DFT results

| Crystal | Space group | Case | observed | Method | Remark | Result |
|---|---|---|---|---|---|---|
| hexagonal InNi<sub>2</sub> | - | - | - | revTPSS | - | near-Fermi-level density of states (DOS, window half-width ≈ 0.2 eV) 0.685 states/eV per atom |
| ordered Ta<sub>0.5</sub>Nb<sub>0.5</sub>AsO<sub>5</sub> | Pm | - | - | DFT-PBE | - | density 4.955 g/cm^3; avg. NN distance r<sub>NN</sub> 1.768 angstrom; unit cell dimension a 4.434 angstrom; lattice parameter b 3.822 angstrom; unit-cell edge length c 11.54 angstrom; conventional unit cell angle β 91.25 ° |
| Mn | Fmmm | 20 GPa | - | LAK | - | total magnetic moment per atom 0.0 μB/atom |
| LaAsIn<sub>2</sub>O<sub>6</sub> | P-3m1 | - | - | WC | - | conduction-band effective mass 1.02 m0 |
| γ-Mg<sub>2</sub>SiO<sub>4</sub> | - | uniaxial strain ∥ [110]: -0.8% | - | DFT-PBEsol | doubtful | direction-averaged hole mass m<sub>h</sub> (harmonic mean) 2.215 m0 |
| alpha-quartz GeO<sub>2</sub> | P3<sub>1</sub>21 | - | band gap 6.6 eV (hexagonal, quartz type) | GW (G0W0@PBE) | - | computed E<sub>g</sub> 5.7 eV |
| VHf<sub>3</sub>O<sub>8</sub> | P-4m2 | - | - | DFT-PBE | - | volume per atom 11 A^3/atom |
| MnS | R-3m | uniaxial strain ∥ [0001]: +1.6% | unstrained MnS (F-43m): volume 21.95 Å³/atom (diffraction) | DFT-r2SCAN | - | volume per atom 17 A^3/atom |
| ordered Hf<sub>0.75</sub>Zr<sub>0.25</sub>O<sub>2</sub> | C2/c | - | - | SevenNet-l3i5 (machine-learned potential) | - | volume per atom 11 A^3/atom |
| ordered Na<sub>0.5</sub>Li<sub>0.5</sub>AuSe | P4mm | - | - | DFT-HSE06 | - | computed min. direct gap 0.200 eV |
| Sn<sub>5</sub>CdS<sub>6</sub> | Cmm2 | - | - | DFT-r2SCAN | - | computed min. direct gap 0.596 eV |
| Ti<sub>2</sub>ZrHf<sub>3</sub>N<sub>6</sub> | P-1 | - | - | DFT-PBEsol | doubtful: it relaxed to a cell whose proportions differ from the given one's by over 8%; without LO-TO splitting | highest-frequency Γ mode without LO–TO splitting 580 1/cm |
| PbZn5S6 | P3m1 | - | - | DFT-PBE | doubtful: it includes the strain energy of another functional's geometry | E<sub>f</sub> -0.7 eV per atom |
| cubic CdCsCl<sub>3</sub> | Pm-3m | - | volume 28.12 Å³/atom (diffraction) | DFT-PBEsol | - | volume per atom 28 A^3/atom |
| Cd5S2Se2Te | I-4m2 | -0.75% biaxial strain in the (100) plane | - | r2SCANh | - | computed E<sub>g</sub> 1.5 eV |
| cubic perovskite AlYO<sub>3</sub> | - | - | AlYO3 (perovskite, Pnma): formation enthalpy -1813.4 kJ/mol (298 K) | optB86b-vdW | - | E<sub>f</sub> -3.5 eV per atom |
| ordered Ru<sub>2</sub>As<sub>0.5</sub>P<sub>0.5</sub> | P4mm | - | - | PET-OMat-S (machine-learned potential) | without LO-TO splitting | highest-frequency Γ mode without LO–TO splitting 444 1/cm |
| Al<sub>2</sub>InPAs<sub>2</sub> | Imm2 | (010) in-plane biaxial strain of -2.4% | - | PET-MAD-S 1.6 (machine-learned potential) | - | energy relative to the unstrained structure 11.81 meV atom⁻¹; average in-plane stress (tensile positive) -3.400 GPa |
| FeMnBa<sub>2</sub>O<sub>6</sub> | P4/mmm | (001) in-plane biaxial strain of +2% | - | DFT-PBEsol | - | unit cell dimension a 3.964 angstrom; unit-cell edge length c 7.658 angstrom; density 6.642 g/cm^3; avg. NN distance r<sub>NN</sub> 2.105 angstrom; shortest Ba nearest-neighbour distance 2.756 angstrom; maximum distance from Ba to its first-shell neighbors 2.803 angstrom |
| Sn<sub>2</sub>CuAu | R-3 | (0001) in-plane biaxial strain of +2% | - | DFT (LDA) | - | volume per atom 20 A^3/atom |
| FeCu<sub>5</sub>Se<sub>6</sub> | P3m1 | (0001) in-plane biaxial strain of -3% | - | DFT-PBEsol | - | strain component in the direction normal to (0001) 3.533 % |
| PbNbCSn | P3m1 | - | - | DFT-PBE | doubtful | average band velocity magnitude at E<sub>F</sub> 4.234 10⁵ m/s |
| VTaSc<sub>2</sub>O<sub>8</sub> | I-4 | under biaxial strain of -3% in the (001) plane, other dimensions fixed | - | DFT-r2SCAN | doubtful | energy relative to the unstrained structure 31.62 meV atom⁻¹ |
| AuYO<sub>2</sub> | P6<sub>3</sub>/mmc | (0001) in-plane biaxial strain of +1.5% | - | DFT (LDA) | - | mean electronic dielectric constant ε<sub>∞</sub> 5.437; polarization-averaged long-wavelength refractive index 2.332; birefringence Δn (n<sub>e</sub> − n<sub>o</sub>) -0.073 |